Computed values

ScYN2 (P-3m1)
functional: DFT-PBEsol
remark: without LO-TO splitting
ω_max(Γ): 598 1/cm

Al2GaInSc8N12 (P-1), -4.5% biaxial strain in the (001) plane, other dimensions held
functional: DFT (r2SCAN)
remark: without LO-TO splitting
ω_max(Γ): 803 1/cm

rutile stannic oxide, +1.5% biaxial strain in the (001) plane
functional: DFT (LDA)
remark: without LO-TO splitting
ω_max(Γ): 731 1/cm
experiment: unstrained SnO2 (rutile, P42/mnm): highest zone-centre phonon = 776 cm⁻¹ (single crystal, B2g, Raman)

TaGaBa2O6 (Fm-3m)
functional: DFT-PBEsol
remark: without LO-TO splitting
ω_max(Γ): 789 1/cm

CuNb (R-3m)
functional: SevenNet-l3i5 (machine-learned potential)
remark: without LO-TO splitting
ω_max(Γ): 175 1/cm

half-Heusler BiCoZr, -1.5% uniaxial strain along [001]
functional: DFT-PBE
remark: without LO-TO splitting
ω_max(Γ): 219 1/cm

NbWSi2 (Pmc2_1)
functional: MACE-MPA-0 (machine-learned potential)
remark: without LO-TO splitting
ω_max(Γ): 389 1/cm

CaNaSb (P4/nmm)
functional: DFT-PBEsol
remark: without LO-TO splitting
ω_max(Γ): 213 1/cm

Cd3H4O5 (P-3m1)
functional: MACE-MPA-0+D3(BJ) (machine-learned potential)
remark: without LO-TO splitting
ω_max(Γ): 3727 1/cm

Al4TeSe2S (P3m1)
functional: PET-OMAD-S+D3(BJ) (machine-learned potential)
remark: without LO-TO splitting
ω_max(Γ): 458 1/cm

AlGaInN3 (P3m1)
functional: MACE-MPA-0 (machine-learned potential)
remark: without LO-TO splitting
ω_max(Γ): 719 1/cm

AlInPAs (Pmm2)
functional: DFT-PBEsol
remark: without LO-TO splitting
ω_max(Γ): 399 1/cm

SrMgSe2 (R-3m), -0.75% biaxial strain in the (0001) plane
functional: DFT-PBEsol
remark: without LO-TO splitting
ω_max(Γ): 256 1/cm

AlInN2 (P3m1), at 4.5 GPa
functional: PET-OMat-S (machine-learned potential)
remark: without LO-TO splitting
ω_max(Γ): 722 1/cm

D03 GaFe3, on the lattice of Fe3Si
functional: MACE-MPA-0 (machine-learned potential)
remark: without LO-TO splitting
ω_max(Γ): 283 1/cm

Al2Cu (P-3m1), +2% biaxial strain in the (0001) plane, other dimensions held
functional: EAM (force field)
remark: without LO-TO splitting
ω_max(Γ): 322 1/cm

SnZrS4 (Cmmm)
functional: DFT-PBE
remark: without LO-TO splitting
ω_max(Γ): 365 1/cm

Ti3HfSi8 (C222)
functional: PET-MAD-S 1.6 (machine-learned potential)
remark: without LO-TO splitting
ω_max(Γ): 406 1/cm

CdZnO2 (P3m1), at 5 GPa
functional: DFT-PBEsol
remark: without LO-TO splitting
ω_max(Γ): 571 1/cm

fluorite-type cobalt disilicide (Fm-3m), +3% uniaxial strain along [110]
functional: GFN1-xTB (tight binding)
remark: without LO-TO splitting
ω_max(Γ): 339 1/cm

HfSiGeO6 (P2)
functional: MACE-MPA-0 (machine-learned potential)
remark: without LO-TO splitting
ω_max(Γ): 997 1/cm

GaScO3 (Pm-3m)
functional: MACE-MPA-0+D3(BJ) (machine-learned potential)
remark: without LO-TO splitting
ω_max(Γ): 783 1/cm

magnesia, at 10 GPa
functional: DFT-PBEsol
remark: without LO-TO splitting
ω_max(Γ): 446 1/cm
experiment: MgO (rocksalt, Fm-3m) at ambient pressure: highest zone-centre phonon = 401 cm⁻¹ (powder, IR absorption)

Al9Ta2Ti (Fmmm)
functional: EAM (force field)
remark: without LO-TO splitting
ω_max(Γ): 298 1/cm